crystal, space group, method, K_0 [GPa], expt.
RbHgBiCl6, P312, GGA-PBEsol, 13, -
Al4Ta2Ti, "I4/mmm, tetragonal", SevenNet-0 (machine-learned potential), 120, -
B2 ruthenium aluminide, "Pm-3m, cubic", r²SCAN, 223, "bulk modulus = 208 GPa (polycrystal, experimental column of Table 8)"
Ti4P5, "I4/m, tetragonal", GGA-PBEsol, 110, -
YCuOS, R-3m, SevenNet-l3i5 (machine-learned potential), 118, -
CaLaPdCu, F-43m, GGA-PBEsol, 64, -
Zr3Te4Se2, "Cm, monoclinic", rVV10, 29, -
SiSe2F5, "C2/m, monoclinic", rVV10, 36, -